formula, space group, case, method, remark, result, experimental value
Al2LaSc, #225, "substitutional Mn impurity at the Sc site (MnSc), 1 out of 8", r2SCAN, -, substitution energy E_sub 1.01 eV, -
DySe2Tl, #166, -, r2SCAN, -, density of states within about 0.2 eV of the Fermi energy 0.794 states/eV per atom; avg. Fermi velocity v_F 0.845 10⁵ m/s; near-E_F spin polarization -89.07 %; highest spin moment of any atom 4.725 μB, -
γ-tungsten trioxide, -, "substitutional In impurity at the W site (InW) (site 2 of 2), 1 out of 8", BEEF-vdW, doubtful, total magnetization of the cell 3 μB, -
Cs2RhF4Cl2, I4/mmm, "neutral Cs vacancy, 36-atom cell", r2SCAN, -, average displacement of first-nearest-neighbor atoms away from the defect site 0.085 Å; maximum change in position of a host atom 0.345 Å, -
SnReS4, Cm, -, rVV10, -, density of states within about 0.4 eV of the Fermi energy 0.340 states/eV per atom; Hill-averaged shear modulus G_H 21.06 GPa; Hill-averaged Young's modulus 55.27 GPa; Poisson's ratio (Hill) 0.312, -
BaLa8Mg2Sr, #139, -, r²SCAN+SOC, doubtful: it includes the strain energy of another functional's geometry, heat of formation 0.02 eV/atom, -
O4RhTa, #13, "(001) facet, 7.7 Å slab", r²SCAN+rVV10, -, surface energy σ 2.12 J/m^2, -
InSn2Te4, I-42d, -, PBEsol, -, heat of formation -0.20 eV/atom, -
S6Sn3Te2Ti, #156, "neutral Te interstitial (Te(i)), 36-atom simulation cell", LDA, "doubtful: the cells may differ in a second way, such as a distortion that only some of them made, so their differences needn't come from the stated change", density of states within about 0.4 eV of the Fermi energy 0.365 states/eV per atom, -
WMoS3Se, -, sheet, PBEsol, doubtful, E_vac − E_CBM 3.79 eV, -
AlB10Ta4, #191, "substitutional Ti impurity at the Ta site (TiTa) (site 1 of 2), doped with 6.25% titanium", r2SCAN, -, a-axis length 3.051 Å; unit cell dimension c 16.75 Å; mean distance between the dopant and its 12 nearest neighbours 2.436 Å; volume change per atom -0.322 %, -
GeO6Ti2, #136, "(001) facet, 17.6 Å slab", r²SCAN+D3(BJ)-ATM, -, VBM depth below vacuum 6.16 eV, -
CdH2O2, #8, -, evGW0@r²SCAN, -, calculated max. energy gap near E_F 3.879 eV; calculated E_gap (HOMO-LUMO) 3.879 eV, "CdH2O2 (P-3m1): band gap 4.45 eV (nanostructure, 40 nm, optical absorption)"
C5Hf4Zr2, #166, -, SCAN+rVV10, -, density of states within about 0.4 eV of the Fermi energy 0.359 states/eV per atom, -
C7Nb3Ta2Ti2, #8, "neutral C monovacancy (VC) (site 3 of 7), 42 atoms per supercell, pure elements as reference", PBEsol, -, energy of formation 0.35 eV, -
Ta4Nb2C3, P3m1, "neutral B interstitial, 36-atom cell, from the pure elements", revTPSS, doubtful: it includes the strain energy of another functional's geometry, energy of formation -0.40 eV, -
FeHfNiSi2, #119, "substitutional Zn impurity at the Si site (ZnSi), 1 out of 10", HISS, -, density of states within about 0.4 eV of the Fermi energy 0.248 states/eV per atom, -
CoF6In, #148, "substitutional Zn impurity at the In site (ZnIn), 1 out of 4", r2SCAN, "doubtful: the run may have ended in a false, metastable or unconverged electronic or spin state", substitution energy E_sub 2.11 eV, -
O7Sn2Sr3, #63, "substitutional Au impurity at the Sn site (AuSn), 1 out of 4", SevenNet-0 (machine-learned potential), doubtful: the cell's symmetry or starting geometry may have kept it from a lower structure, substitution energy E_sub 5.86 eV, -
MgPb3Sn2Te6, P-1, "neutral Te vacancy (next to 3 Pb and 3 Sn), 36-atom cell, from the pure elements", r2SCAN, -, energy of formation 2.23 eV, -
CrMn4O8, #12, "neutral Cr-on-Mn antisite (CrMn) (site 1 of 3), 26-atom simulation cell", r2SCAN, not the ground state, density of states within about 0.4 eV of the Fermi energy 0.109 states/eV per atom; total magnetization of the cell 35 μB; highest spin moment of any atom 4.320 μB, -
Cs5CuSb2, #166, "(11-20) facet, 12.7 Å slab", HSE03, -, calculated VBM–CBM gap 0.58 eV, -
CdGe2O6Sn, #15, "(010) facet, 10.0 Å slab", HSE12s, -, E_vac − E_CBM 3.53 eV, -
MgLaNiAl, Cmc21, "(110) surface, 11.9 Å film", r2SCAN, -, surface energy σ 1.28 J/m^2, -
D022 niobium trialuminide, #139, "substitutional Fe impurity at the Al site (FeAl) (site 2 of 2), 1 out of 27", LDA, -, density of states within about 0.4 eV of the Fermi energy 0.317 states/eV per atom; near-E_F spin polarization -20.05 %; total magnetization of the cell 3.657 μB; highest spin moment of any atom 2.442 μB, -
AlAs2Ga6P5, #8, "neutral As monovacancy (VAs) (site 2 of 2), 42-atom simulation cell", PBEsol, doubtful, total magnetization of the cell 0.193 μB; highest spin moment of any atom 0.027 μB, -
Co6Fe2NiY3, #12, "neutral Fe monovacancy (VFe), 36-atom simulation cell", PBEsol, doubtful: it relaxed to a cell whose proportions differ from the given one's by over 8%, density of states within about 0.4 eV of the Fermi energy 1.220 states/eV per atom; near-E_F spin polarization -44.54 %; total magnetization of the cell 29.73 μB; highest spin moment of any atom 2.412 μB, -
SnTe5Tl2, #69, "neutral Tl-on-Te antisite (TlTe) (site 2 of 4), 32 atoms per supercell, pure elements as reference", HSE06, doubtful: it includes the strain energy of another functional's geometry, energy of formation 0.12 eV, -
Br6MgRbSb, #149, "(11-20) facet, 3.5 Å slab", PBEsol, doubtful: the cell's symmetry or starting geometry may have kept it from a lower structure, E_vac − E_CBM 4.21 eV, -
Bi4CuTe7, #164, "substitutional Ti impurity at the Bi site (TiBi) (site 2 of 2), 1 out of 12", rVV10, -, substitution energy E_sub -0.81 eV, -
Mo2N3Nb, #182, -, r2SCAN, -, ρ 8.828 g/cm^3; average nearest-neighbor distance 2.189 Å; a-axis length 4.985 Å; unit cell dimension c 5.714 Å; average distance d_avg from Mo to the 6 nearest atoms 2.190 Å; average distance d_avg from Nb to the 6 nearest atoms 2.193 Å, -
BaGePd, #198, "(001) facet, 13.5 Å slab", PBEsol, -, surface energy σ 0.96 J/m^2, -